Au<sub>2</sub>BiSn (space group P-6m2, #187)
functional: r2SCAN
average volume per atom: 24.5 Å3/atom

WC-type MoN (space group P-6m2)
functional: SevenNet-0 (machine-learned potential)
average volume per atom: 10.3 Å3/atom
experiment: MoN (P63mc): volume 10.01 Å³/atom (diffraction)

ordered TiPtSi<sub>0.25</sub>Ge<sub>0.75</sub> (space group P-43m, #215)
functional: MACE-MPA-0 (machine-learned potential)
average volume per atom: 17.8 Å3/atom

In4Ga2As3P3 (space group P1)
functional: PBEsol
remark: doubtful: it relaxed to a cell whose proportions differ from the given one's by over 8%
average volume per atom: 24.8 Å3/atom

alpha-quartz germanium oxide (space group P3<sub>2</sub>21, #154)
functional: MACE-MPA-0+D3(BJ) (machine-learned potential)
average volume per atom: 13.8 Å3/atom
experiment: volume 13.53 Å³/atom (diffraction)

C<sub>2</sub>Fe<sub>5</sub>Ni (space group C2, #5)
functional: PBEsol
average volume per atom: 9.6 Å3/atom

Al<sub>4</sub>BiSb<sub>3</sub>W<sub>4</sub> (space group Imm2, #44)
functional: PET-OMat-S (machine-learned potential)
average volume per atom: 17.8 Å3/atom

ZrCl4 (space group P2/c)
functional: PBE+D3(BJ)
average volume per atom: 27.6 Å3/atom
experiment: volume 27.82 Å³/atom (diffraction)

ordered Hf<sub>0.5</sub>Ti<sub>0.5</sub>O<sub>2</sub> (space group P2<sub>1</sub>2<sub>1</sub>2, #18)
functional: MACE-MPA-0+D3(BJ) (machine-learned potential)
average volume per atom: 11.3 Å3/atom

MnO<sub>8</sub>Sb<sub>2</sub>Sn (space group C2/m, #12)
functional: PBE
average volume per atom: 14.6 Å3/atom

pyrite-type ruthenium oxide
functional: PET-OMAD-S (machine-learned potential)
average volume per atom: 9.3 Å3/atom
experiment: RuO2 (P42/mnm): volume 10.45 Å³/atom (diffraction)

NbCoPtSi2 (space group I-4m2)
functional: PBEsol
average volume per atom: 13.8 Å3/atom

HfO<sub>6</sub>SiSn (space group P2, #3)
functional: MACE-MPA-0 (machine-learned potential)
average volume per atom: 20.2 Å3/atom

ordered PbS<sub>0.5</sub>Te<sub>0.5</sub> (space group R-3m, #166)
functional: PBEsol
average volume per atom: 29.2 Å3/atom

AsB<sub>4</sub>In<sub>4</sub>N<sub>4</sub>P<sub>3</sub> (space group P3m1, #156)
functional: PET-OMat-S (machine-learned potential)
average volume per atom: 14.4 Å3/atom

Cu3Au-type CdPt<sub>3</sub>
functional: r2SCAN
average volume per atom: 16.1 Å3/atom